{"compound": "La2CrO6", "space_group": "I-42m", "system": "-0.5% isotropic strain within the (001) plane", "method": "GGA-PBE", "perpendicular strain ε⊥ along the (001) normal [%]": 0.536}
{"compound": "PdPt3", "space_group": "Pm-3m", "method": "GGA-PBE", "remark": "doubtful", "average vF [10⁵ m/s]": 2.760}
{"compound": "KInF4", "space_group": "I-4m2", "method": "LDA", "remark": "doubtful: it includes the strain energy of another functional's geometry", "E_form [eV atom⁻¹]": -2.66}
{"compound": "PtAg4", "space_group": "Im-3m", "method": "GGA-PBE", "N(E) within ~0.2 eV of EF [states/eV per atom]": 0.261}
{"compound": "Sr2NbRuO6", "space_group": "I4/m", "method": "HSE", "maximum site-projected spin moment [μB]": 0.828}
{"compound": "fcc Ni", "method": "LDA", "N(E) within ~0.2 eV of EF [states/eV per atom]": 1.631, "average vF [10⁵ m/s]": 2.907, "spin polarization near EF [%]": -77.77, "polycrystalline shear modulus in the Voigt-Reuss-Hill approximation [GPa]": 117.5, "E_VRH [GPa]": 306.2, "C11 [GPa]": 356.1, "observed": "shear modulus 75 GPa (fcc), Young's modulus 200 GPa (annealed), C11 247 GPa (fcc, 300 K)"}
{"compound": "HfSnO4", "space_group": "P4/nbm", "method": "HSE", "calculated band gap [eV]": 4.67}
{"compound": "Ta3Nb3CN5", "space_group": "Cm", "method": "MACE-MPA-0 (machine-learned potential)", "polycrystalline shear modulus in the Voigt-Reuss-Hill approximation [GPa]": 168.3, "E_VRH [GPa]": 431.9, "νH": 0.283, "vL (polycrystal) [km/s]": 6.959, "transverse sound velocity vt of the polycrystalline aggregate [km/s]": 3.829, "Debye temperature (elastic) [K]": 573.2}
{"compound": "ZrSi3CGe3", "space_group": "Pmm2", "method": "PET-OMAD-S (machine-learned potential)", "V/N [Å3/atom]": 19.4}
{"compound": "cubic AlN", "space_group": "F-43m", "method": "GW (G0W0 from PBE)", "calculated lowest direct band-gap energy E_dir [eV]": 5.588, "observed": "AlN (F-43m): smallest direct gap 5.93 eV (film, spectroscopic ellipsometry)"}
{"compound": "HfSiC2", "space_group": "P3m1", "method": "GGA-PBEsol", "hole eff. mass (directional harmonic avg.) [m0]": 0.492}
{"compound": "RuFeGa2", "space_group": "P4/mmm", "system": "pressurized to 6 GPa", "method": "GGA-PBE", "remark": "doubtful", "maximum site-projected spin moment [μB]": 1.004}
{"compound": "K2CuSb", "space_group": "Cmcm", "system": "-2% isotropic strain within the (001) plane", "method": "r²SCAN", "calculated band gap [eV]": 1.34}
{"compound": "β-ZrNI", "system": "-1.5% isotropic strain within the (0001) plane", "method": "HSE", "calculated lowest direct band-gap energy E_dir [eV]": 2.638}
{"compound": "rocksalt VC", "method": "GGA-PBE", "crystallographic density Dx [g/cm³]": 5.817, "average distance from each atom to its closest neighbor [Å]": 2.079, "a-axis lattice constant [Å]": 4.158, "average nearest-neighbor distance at the 6-coordinate C site [Å]": 2.079, "observed": "density 5.77 g/cm³ (face-centred cubic), a = 4.16 Å"}
{"compound": "ScInN2", "space_group": "P3m1", "method": "GGA-PBE", "calculated lowest direct band-gap energy E_dir [eV]": 1.408}